DFT results

PrNiO3 (space group R-3c) | r²SCAN (remark: doubtful) | volume: 11.0 Å³ per atom [measured: PrNiO3 (Pnma): volume = 11.08 Å³/atom (diffraction)]
BiGaSe3 (space group R3m) | r2SCAN+D3(BJ) | volume: 25.2 Å³ per atom
Mo3SSe4Te (space group Cm), under biaxial strain of -2.4% in the (100) plane | PET-OMat-S+D3(BJ) (machine-learned potential) | volume: 19.7 Å³ per atom
MgNZr3 (space group Pm-3m) | MS-PBEl | volume: 18.5 Å³ per atom